Computed values

crystal; space group; system; functional; result; experiment
rock-salt sodium bromide; -; -; TPSS; mean atomic volume 27.4 A^3/atom; volume = 26.64 Å³/atom (diffraction)
half-Heusler TiNiSi; -; -; GGA-PBEsol; "elastic stiffness constant C44 108.8 GPa; Poisson's ratio (Voigt–Reuss–Hill average) 0.254; polycrystalline longitudinal sound velocity 7.554 km/s; shear sound speed (polycrystalline) 4.336 km/s; θ_D from the mean sound velocity 595.0 K"; -
cubic F3 Li1 Zn1; Pm-3m, No. 221; -; GGA-PBEsol; "Poisson's ratio (Voigt–Reuss–Hill average) 0.350; polycrystalline longitudinal sound velocity 5.921 km/s; shear sound speed (polycrystalline) 2.841 km/s; θ_D from the mean sound velocity 410.0 K"; -
brucite MgH₂O₂; -; -; PBE+D3(BJ); "unit-cell edge length a 3.153 Å; c lattice constant 4.584 Å; density 2.454 g/cm³; avg. NN distance r_NN 1.191 Å"; a = 3.147, c = 4.769 Å (brucite, 299 K, X-ray diffraction), density = 2.4 g/cm³ (brucite)
O3-NaRhO₂; -; (11-20) biaxial strain, ε_∥ = +3%, ε_⊥ = 0; GGA-PBEsol; "E_strain 16.05 meV per atom; average in-plane normal stress (+ tensile, − compressive) 7.737 GPa"; -
B2 WMo; -; -; GGA-PBEsol; electron-phonon resistivity at 300 K 5.8 uOhm cm; -
zinc-blende cadmium telluride; -; -3% axial strain in the [111] direction; GGA-PBEsol; "unit-cell edge length a 6.469 Å; density 5.896 g/cm³; avg. NN distance r_NN 2.790 Å; smallest first-neighbour distance of tellurium 2.790 Å; distance from tellurium to the furthest atom in its first coordination sphere 2.806 Å; ⟨ε_⊥⟩ 0.907 %"; "unstrained CdTe (cubic, F-43m): density = 5.87 g/cm³ (300 K); unstrained CdTe (zinc blende, F-43m): a = 6.482 Å"
rhombohedral Al1 B1 N2; R3m, No. 160; (0001)-plane biaxial strain: +0.8%; GGA-PBEsol; "G_VRH 134.2 GPa; Hill-averaged Young's modulus 339.3 GPa; elastic stiffness constant C11 398.5 GPa; elastic stiffness constant C12 172.3 GPa; elastic stiffness constant C13 96.39 GPa"; -